Within DFT-r2SCAN, SrRu2O8 in R-3 is found to have a volume per atom of 15.9 Å3/atom.
Within DFT-r2SCAN, Al and Nb on each other's sites in Ru2NbAl in Fm-3m (charge: 0) is found to have an antisite pair formation energy (nearby sites) of 1.15 eV.
Within r²SCAN+rVV10, monoclinic silver ruthenium fluoride (AgRuF7) in #14 is found to have a volume per atom of 13.6 Å3/atom. In experiments on it, the volume is 14.41 Å³/atom (diffraction).
Mo on As's site in Cs3AsS4 in Pnma was studied in r²SCAN+rVV10 with HSE06 band edges, where its no. of unpaired e⁻ (charge +1) equals 0.00, its no. of unpaired e⁻ (charge 0) equals 1 and its no. of unpaired e⁻ (charge -1) equals 2.
Within r²SCAN on a learned potential's paths, V_Ag migration in cubic Ag3AsO4 (silver(I) arsenate) in #218 (ion charge: 1, path: the easiest) is found to have a migration energy of 0.07 eV.
Interstitial Al in CuAlS2 in P-4m2 (in the growth that favours it most) was studied in r²SCAN with HSE06 band edges, where its formation energy with the Fermi level at midgap equals 4.65 eV.
The (010) surface of SrBi2Ta2O9 in Aea2 (ending in 2 O over Ta, from the bulk band edges) was studied in DFT-HSE06, where its electron affinity (EA) equals 3.89 eV. In the lab, SrBi2Ta2O9 (Cmc21) shows an electron affinity of 3.4 eV (film, XPS).
Within DFT-HSE06, the (0 1 2) surface plane of orthorhombic barium strontium titanium oxide (BaSr2TiO5) in #71 (Sr-terminated, with BaTiO5 beneath, from the bulk band edges) is found to have a valence band maximum below the vacuum level of 5.10 eV.
Within r²SCAN on a learned potential's paths, V_B migration in hexagonal AlB2 (aluminum diboride) in #191 (path: the easiest that leads in all three directions) is found to have a migration barrier Em for 3D percolation of 4.61 eV.
Within r²SCAN+rVV10 with HSE06 band edges, the Hf vacancy (V_Hf) in 1T-hafnium disulphide (defect formation energy minimized over growth conditions) is found to have a formation energy with the Fermi level at midgap of 3.09 eV.
The Te self-interstitial (Te_i) in orthorhombic Sc2TeS2 in #71 (defect formation energy minimized over growth conditions) was studied in r²SCAN+rVV10 with HSE06 band edges, where its formation energy with the Fermi level at midgap equals 0.45 eV.
Sb at the Te position (Sb_Te) in monoclinic potassium copper telluride (KCu3Te2) in #12 (Wyckoff 4i, x = 0.2, y = 0, z = 0.7, growth conditions giving the defect its lowest formation energy) was studied in r²SCAN with HSE06 band edges, where its formation energy with the Fermi level at midgap equals 0.24 eV.